- AuNi2Sc4Zn in R-3m: HSE average volume per atom 17.5 Å³/atom
- BaO9Si4 in C2: r²SCAN+rVV10 average volume per atom 11.3 Å³/atom
- powellite (calcium molybdate), +1.6% (100) biaxial strain: BEEF-vdW average volume per atom 14.0 Å³/atom [experimental value: unstrained CaMoO4 (I41/a): volume = 12.99 Å³/atom (298 K, diffraction)]
- La2Pt3Pd4 in Fmmm: GGA-PBEsol average volume per atom 18.4 Å³/atom
- LiZrPdAl in P4/nmm: PET-OMat-S (machine-learned potential) average volume per atom 16.4 Å³/atom
- CrN4Ru2Ta in R3m: PET-OMat-S (machine-learned potential) average volume per atom 10.0 Å³/atom
- Ga2In3Sb5 in C2: GGA-PBEsol average volume per atom 32.1 Å³/atom
- Be2CdS2Se in R3m: GGA-PBEsol average volume per atom 18.2 Å³/atom